[DFT-PBEsol] MnCu3Zn4 (P4/mmm, no. 123), (100) in-plane biaxial strain of -1.5%: lattice constant c = 13.45 Å, calculated density = 8.586 g cm⁻³, average nearest-neighbor distance = 2.540 Å, shortest center-to-vertex distance in the Zn coordination polyhedron = 2.534 Å, maximum distance from Zn to its first-shell neighbors = 2.744 Å, strain component in the direction normal to (100) = 1.671 %
[hybrid DFT (HSE06)] rhombohedral perovskite potassium niobate, (11-20) in-plane biaxial strain of -1.5%: lattice constant c = 6.878 Å, calculated density = 4.705 g cm⁻³, average nearest-neighbor distance = 2.042 Å, shortest center-to-vertex distance in the Nb coordination polyhedron = 1.868 Å, maximum distance from Nb to its first-shell neighbors = 2.148 Å, strain component in the direction normal to (11-20) = 0.997 % [measured: unstrained KNbO3 (distorted perovskite, Amm2): density 4.62 g/cm³]
[DFT-PBEsol] KSmO2 (R-3m, no. 166), under uniaxial strain of +2.25% in the [11-20] direction: lattice constant c = 18.32 Å, calculated density = 5.489 g cm⁻³, average nearest-neighbor distance = 2.444 Å, shortest center-to-vertex distance in the K coordination polyhedron = 2.782 Å, maximum distance from K to its first-shell neighbors = 2.817 Å, mean transverse normal strain = -0.568 % [measured: unstrained KSmO2 (α-NaFeO2 type, R-3m): a = 3.55, c = 18.55 Å (X-ray powder diffraction), density 5.43 g/cm³ (powder, directly measured, not X-ray density)]
[DFT (r2SCAN)] Zn2SbTi3O8 (R-3m, no. 166), (10-10) in-plane biaxial strain of -1%: lattice constant c = 16.09 Å, calculated density = 5.461 g cm⁻³, average nearest-neighbor distance = 2.017 Å, shortest center-to-vertex distance in the Sb coordination polyhedron = 2.230 Å, maximum distance from Sb to its first-shell neighbors = 2.235 Å, strain component in the direction normal to (10-10) = 1.025 %
[hybrid DFT (HSE06)] SrGaSiH (P3m1, no. 156), (10-10) in-plane biaxial strain of +1.2%: lattice constant c = 5.044 Å, calculated density = 4.044 g cm⁻³, strain component in the direction normal to (10-10) = -0.504 % [measured: unstrained SrGaSiH (P3m1): a = 4.188, c = 5.003 Å (diffraction)]
[DFT (r2SCAN)] CoSn2 (I4/mcm), +1.6% biaxial strain in the (100) plane: lattice constant c = 5.519 Å, calculated density = 8.879 g cm⁻³, average nearest-neighbor distance = 2.716 Å, shortest center-to-vertex distance in the Co coordination polyhedron = 2.716 Å, maximum distance from Co to its first-shell neighbors = 2.759 Å, strain component in the direction normal to (100) = -0.836 % [measured: unstrained CoSn2 (I4/mcm): a = 6.365, c = 5.457 Å (diffraction)]
[DFT (r2SCAN)] La3TiSb5 (P63/mcm, no. 193), under uniaxial strain of -1% in the [11-20] direction: lattice constant c = 6.305 Å, calculated density = 7.075 g cm⁻³, average nearest-neighbor distance = 3.040 Å, shortest center-to-vertex distance in the Sb coordination polyhedron = 2.850 Å, maximum distance from Sb to its first-shell neighbors = 3.584 Å [measured: unstrained La3TiSb5 (P63/mcm): c = 6.278 Å (295 K, powder X-ray diffraction)]
[DFT (r2SCAN)] CaAuAg3 (I4mm, no. 107) (remark: doubtful: two programs disagree under PBEsol): lattice constant c = 13.17 Å
[hybrid DFT (HSE06)] Cs2InCl5 (P4/mmm, no. 123), under uniaxial strain of +0.5% in the [100] direction: lattice constant c = 5.204 Å, calculated density = 3.090 g cm⁻³, average nearest-neighbor distance = 2.817 Å, shortest center-to-vertex distance in the In coordination polyhedron = 2.490 Å, maximum distance from In to its first-shell neighbors = 2.602 Å, mean transverse normal strain = -0.050 %
[hybrid DFT (HSE06)] Rb2SnH5F (I4mm, no. 107), under uniaxial strain of +2.25% in the [100] direction: lattice constant c = 9.134 Å, calculated density = 3.186 g cm⁻³, average nearest-neighbor distance = 2.124 Å, mean transverse normal strain = -0.667 %
[hybrid DFT (HSE06)] Li2Ti7Nb6O30 (P3, no. 143), under uniaxial strain of -3% in the [1-100] direction: lattice constant c = 23.41 Å, calculated density = 4.410 g cm⁻³, average nearest-neighbor distance = 1.851 Å, shortest center-to-vertex distance in the Li coordination polyhedron = 1.883 Å, maximum distance from Li to its first-shell neighbors = 2.030 Å, mean transverse normal strain = 0.843 %
[DFT (r2SCAN)] SrBi2O6 (P-31m, no. 162), under uniaxial strain of +2% in the [11-20] direction: lattice constant c = 5.334 Å, calculated density = 6.857 g cm⁻³, average nearest-neighbor distance = 2.166 Å, shortest center-to-vertex distance in the O coordination polyhedron = 2.115 Å, maximum distance from O to its first-shell neighbors = 2.134 Å, mean transverse normal strain = -0.766 % [measured: unstrained SrBi2O6 (P-31m): a = 5.541, c = 5.34 Å (diffraction)]
[DFT (r2SCAN)] AgCuBi (I4/mmm, no. 139), under uniaxial strain of -2.4% in the [100] direction: lattice constant c = 13.11 Å, calculated density = 10.53 g cm⁻³, average nearest-neighbor distance = 2.725 Å, shortest center-to-vertex distance in the Ag coordination polyhedron = 2.642 Å, maximum distance from Ag to its first-shell neighbors = 3.187 Å, mean transverse normal strain = 0.768 %
[hybrid DFT (HSE06)] LiAlSe2 (lithium aluminum selenide) (Fdd2, no. 43): lattice constant c = 10.76 Å, calculated density = 3.443 g cm⁻³, average nearest-neighbor distance = 2.433 Å
[DFT (r2SCAN)] ZrNb2Mn (P4/mmm), +4.5% uniaxial strain along [110] (remark: doubtful): lattice constant c = 7.223 Å
[DFT-PBEsol] USb2 (uranium diantimonide) (P4/nmm, no. 129), under uniaxial strain of +1.5% in the [100] direction: lattice constant c = 8.494 Å, calculated density = 10.38 g cm⁻³, average nearest-neighbor distance = 3.054 Å, shortest center-to-vertex distance in the Sb coordination polyhedron = 3.012 Å, maximum distance from Sb to its first-shell neighbors = 3.217 Å, mean transverse normal strain = -0.609 % [measured: unstrained USb2 (Cu2Sb type, P4/nmm): a = 4.272, c = 8.741 Å; unstrained USb2 (tetragonal, P4/nmm): density 10.04 g/cm³]
[DFT (r2SCAN)] CoPd3Ni4 (P4/mmm, no. 123) (remark: doubtful): lattice constant c = 14.13 Å
[DFT (r2SCAN)] U3Si (I4/mcm), +3.6% biaxial strain in the (100) plane: lattice constant c = 8.842 Å, calculated density = 15.47 g cm⁻³, average nearest-neighbor distance = 2.891 Å, shortest center-to-vertex distance in the Si coordination polyhedron = 2.920 Å, maximum distance from Si to its first-shell neighbors = 3.092 Å, strain component in the direction normal to (100) = -1.910 % [measured: unstrained U3Si (I4/mcm): density 15.6 g/cm³; unstrained U3Si (tetragonal, I4/mcm): a = 6.033, c = 8.691 Å (X-ray diffraction)]
[r²SCAN+D3(BJ)] Tl2O (thallium(I) oxide) (R-3m, no. 166), under uniaxial strain of -0.75% in the [11-20] direction: lattice constant c = 38.44 Å, calculated density = 10.30 g cm⁻³, average nearest-neighbor distance = 2.527 Å, shortest center-to-vertex distance in the Tl coordination polyhedron = 2.526 Å, maximum distance from Tl to its first-shell neighbors = 2.541 Å, mean transverse normal strain = 0.240 % [measured: unstrained Tl2O (anti-CdI2 polytype, rhombohedral, R-3m): a = 3.516, c = 37.84 Å; unstrained Tl2O (rhombohedral, R-3m): density 10.36 g/cm³]
[r²SCAN+D3(BJ)] C10H14O4Pt (P-1, no. 2), at 2 gigapascals: lattice constant c = 7.691 Å, calculated density = 2.756 g cm⁻³, average nearest-neighbor distance = 1.171 Å, shortest center-to-vertex distance in the Pt coordination polyhedron = 1.980 Å, maximum distance from Pt to its first-shell neighbors = 1.983 Å, relative change in volume ΔV/V_0 = -10.34 % [measured: C10H14O4Pt (P-1): a = 5.724, b = 7.075, c = 7.942 Å (single crystal, 200 K, single-crystal X-ray diffraction, on the paper's own axes)]
[DFT (r2SCAN)] Pd2In3 (P-3m1), -3% biaxial strain in the (10-10) plane: lattice constant c = 5.402 Å, calculated density = 9.498 g cm⁻³, average nearest-neighbor distance = 2.689 Å, shortest center-to-vertex distance in the Pd coordination polyhedron = 2.679 Å, maximum distance from Pd to its first-shell neighbors = 3.196 Å, strain component in the direction normal to (10-10) = 3.249 % [measured: unstrained Pd2In3 (D5_13, P-3m1): a = 4.52, c = 5.49 Å]
[rVV10] C3H6S (P21/c, no. 14), at 1.5 gigapascals: lattice constant c = 9.750 Å, calculated density = 1.391 g cm⁻³, average nearest-neighbor distance = 1.154 Å, shortest center-to-vertex distance in the C coordination polyhedron = 1.097 Å, maximum distance from C to its first-shell neighbors = 1.107 Å, relative change in volume ΔV/V_0 = -10.13 %
[HSE06+D3] C5N4 (R3c, no. 161), (11-20) in-plane biaxial strain of +1%: lattice constant c = 11.70 Å, calculated density = 1.404 g cm⁻³, average nearest-neighbor distance = 1.185 Å, shortest center-to-vertex distance in the N coordination polyhedron = 1.148 Å, maximum distance from N to its first-shell neighbors = 1.148 Å, strain component in the direction normal to (11-20) = -0.172 % [measured: unstrained C5N4 (R3c): a = 9.062, c = 11.625 Å]
[DFT-PBEsol] MgY2Ni9 (R3m, no. 160), (10-10) in-plane biaxial strain of +1.5%: lattice constant c = 24.03 Å, calculated density = 7.449 g cm⁻³, average nearest-neighbor distance = 2.500 Å, shortest center-to-vertex distance in the Ni coordination polyhedron = 2.394 Å, maximum distance from Ni to its first-shell neighbors = 2.487 Å, strain component in the direction normal to (10-10) = -1.308 %
[hybrid DFT (HSE06)] Rb4HfSe4 (I-42m), +0.75% biaxial strain in the (001) plane (remark: doubtful: two programs disagree under PBEsol): lattice constant c = 13.88 Å
[DFT (r2SCAN)] Ti2Te3 (R-3), +3% biaxial strain in the (10-10) plane: lattice constant c = 19.58 Å, calculated density = 6.018 g cm⁻³, average nearest-neighbor distance = 2.781 Å, shortest center-to-vertex distance in the Ti coordination polyhedron = 2.770 Å, maximum distance from Ti to its first-shell neighbors = 3.127 Å, strain component in the direction normal to (10-10) = -1.791 %
[hybrid DFT (HSE06)] CsCuF6 (R-3, no. 148), (10-10) in-plane biaxial strain of +1%: lattice constant c = 8.049 Å, calculated density = 3.541 g cm⁻³, average nearest-neighbor distance = 1.929 Å, shortest center-to-vertex distance in the F coordination polyhedron = 1.752 Å, maximum distance from F to its first-shell neighbors = 1.752 Å, strain component in the direction normal to (10-10) = -0.600 %
[hybrid DFT (HSE06)] Mg3HgZnS5 (R3m), +1% biaxial strain in the (11-20) plane: lattice constant c = 49.57 Å, calculated density = 3.607 g cm⁻³, average nearest-neighbor distance = 2.439 Å, shortest center-to-vertex distance in the Mg coordination polyhedron = 2.446 Å, maximum distance from Mg to its first-shell neighbors = 2.467 Å, strain component in the direction normal to (11-20) = -0.876 %
[DFT (r2SCAN)] Pd2Pt2Al (I4/mmm), +3% uniaxial strain along [100]: lattice constant c = 17.95 Å, calculated density = 14.15 g cm⁻³, average nearest-neighbor distance = 2.641 Å, shortest center-to-vertex distance in the Pd coordination polyhedron = 2.553 Å, maximum distance from Pd to its first-shell neighbors = 2.917 Å, mean transverse normal strain = -1.183 %
[hybrid DFT (HSE06)] chalcopyrite silver aluminum telluride, (100) in-plane biaxial strain of -3%: lattice constant c = 11.74 Å, calculated density = 5.395 g cm⁻³, average nearest-neighbor distance = 2.655 Å, shortest center-to-vertex distance in the Al coordination polyhedron = 2.608 Å, maximum distance from Al to its first-shell neighbors = 2.616 Å, strain component in the direction normal to (100) = 3.621 % [measured: unstrained AgAlTe2 (I-42d): c = 11.85 Å]
[HSE06+D3] NaHSe (sodium hydrogen selenide) (P4/nmm, no. 129) (remark: doubtful: two programs disagree under rev-vdW-DF2): lattice constant c = 4.228 Å
[hybrid DFT (HSE06)] In2Ga3Al3As8 (P3m1, no. 156), (10-10) in-plane biaxial strain of -0.8%: lattice constant c = 26.68 Å, calculated density = 4.853 g cm⁻³, average nearest-neighbor distance = 2.468 Å, shortest center-to-vertex distance in the Al coordination polyhedron = 2.456 Å, maximum distance from Al to its first-shell neighbors = 2.482 Å